DFT results

pyrite-type SnO2 [Pa-3, cubic] | HSE06 | calculated least direct gap 2.68 eV | calculated band gap with spin-orbit coupling 2.57 eV [experimental value: SnO2 (P42/mnm): band gap 3.6 eV (n-type), band gap 3.5 eV (n-type electrode)]
Ag2SiS3 [Cmc21, orthorhombic] | HSE06 | calculated least direct gap 2.82 eV | calculated band gap with spin-orbit coupling 2.31 eV
rhombohedral ZnIn2S4 [R3m, rhombohedral] | HSE06 | calculated least direct gap 1.10 eV [experimental value: band gap 2.86 eV (300 K, direct, allowed, optical)]
CsCuSnO3 [Cmcm, orthorhombic] | HSE06 | calculated least direct gap 2.24 eV | calculated band gap with spin-orbit coupling 1.82 eV
KCu2PS4 [I-42m, tetragonal] | HSE06+D3 | calculated least direct gap 2.36 eV | density 3.56 g/cm³ | energy above competing phases 39 meV/atom
Ba2Sr2Sn3O10 [Cmce, orthorhombic] | HSE06 | calculated least direct gap 3.34 eV | calculated band gap with spin-orbit coupling 3.30 eV
SrCaSeS [R3m, rhombohedral] | HSE06+D3 | calculated least direct gap 3.77 eV | calculated band gap with spin-orbit coupling 2.88 eV | density 3.89 g/cm³ | energy above competing phases 27 meV/atom
KCuHgHfO4 [P2/m, monoclinic] | HSE06 | calculated least direct gap 3.07 eV | density 6.76 g/cm³ | energy above competing phases 83 meV/atom
Be2In3Al2Si2N9 [Pna21, orthorhombic] | HSE06 | calculated least direct gap 3.84 eV | calculated band gap with spin-orbit coupling 3.73 eV
orthorhombic YF3 | HSE06 | calculated least direct gap 10.26 eV
Li2CdGeO4 [I-42m, tetragonal] | HSE06 | calculated least direct gap 4.08 eV
MoO3 [Fdd2, orthorhombic] | HSE06 | calculated least direct gap 4.03 eV [experimental value: MoO3 (orthorhombic alpha-MoO3, Pnma): smallest direct gap 3.2 eV (nanostructure, diffuse reflectance spectroscopy)]
K2NbSbO6 [Fm-3m, cubic] | HSE06 | calculated least direct gap 4.09 eV | calculated band gap with spin-orbit coupling 4.05 eV
FeAlCrO4 [P4122, tetragonal] | r2SCAN | calculated least direct gap 0.95 eV
La7BiO12 [R-3] | HSE06 | calculated least direct gap 4.40 eV
MoB2O6 [P-1] | r2SCAN | calculated least direct gap 4.20 eV